Calculated properties

When trigonal VSn2S6 (space group P-3m1) ((0001) plane strained biaxially by -2%) is calculated with PBE+D3(BJ), the largest spin moment on one atom is 1.014 μB, the energy relative to the unstrained cell is 7.606 meV/atom and the mean in-plane stress, positive in tension is -3.230 GPa.
When cubic perovskite CsMnF3 is calculated with WC, the largest spin moment on one atom is 4.293 μB. In experiments on CsMnF3 (Pm-3m), the ordered moment is 4.77 μB (for Mn, 10 K, neutron powder diffraction).
We ran PBE+U on orthorhombic La2TiMnO7 (space group Cmc21) and found that its largest spin moment on one atom is 3.050 μB.
When GdFe4Ga2 (space group Pnnm) is calculated with PBE+U, the largest spin moment on one atom is 7.060 μB.
We ran DFT (PBE) on monoclinic Li2CuF4 (space group P21/c) and found that its largest spin moment on one atom is 0.687 μB.
We ran DFT (PBEsol) on tetragonal CaFeF4 (space group I4/mcm) ((001) plane strained biaxially by -1.2%) and found that its largest spin moment on one atom is 3.645 μB, its energy relative to the unstrained cell is 2.171 meV/atom and its mean in-plane stress, positive in tension is -1.769 GPa.
We ran DFT (r2SCAN) on triclinic BaCa4V5O15 (space group P1) and found that its largest spin moment on one atom is 1.010 μB.
When cubic NiHgF3 (space group Pm-3m) (spin-polarized, FM) is calculated with hybrid DFT (HSE06), the largest spin moment on one atom is 1.820 μB.
We ran DFT (PBE) on hexagonal Li2SrFe2 (space group P63/mmc) and found that its largest spin moment on one atom is 2.580 μB.
When cubic La2FeAlO6 (space group Fm-3m) (external pressure of 2.5 GPa) is calculated with hybrid DFT (HSE06), the largest spin moment on one atom is 2.894 μB.
When tetragonal perovskite PbVO3 ((110) plane strained biaxially by +0.8%) is calculated with DFT (r2SCAN), the largest spin moment on one atom is 1.010 μB, the energy relative to the unstrained cell is 0.639 meV/atom and the mean in-plane stress, positive in tension is 1.301 GPa.
We ran DFT (PBE) on orthorhombic SrEuAl8 (space group Cmmm) and found that its largest spin moment on one atom is 6.549 μB.
When La8Rh3Co2C12 (space group C2/m) is calculated with DFT (PBE), the largest spin moment on one atom is 0.000 μB.
We ran DFT (PBE) on cubic CoGa2O4 (space group Fd-3m) and found that its largest spin moment on one atom is 2.538 μB.
When monoclinic Sr2MnTeO6 (space group C2/m) is calculated with DFT (PBE), the largest spin moment on one atom is 4.333 μB.
When orthorhombic FeGeSi (space group Ima2) (ferromagnetic (110) sheets with alternating magnetization) is calculated with DFT (PBEsol), the largest spin moment on one atom is 0.000 μB and the energy relative to the ferromagnetic start is 71.04 meV per Fe atom.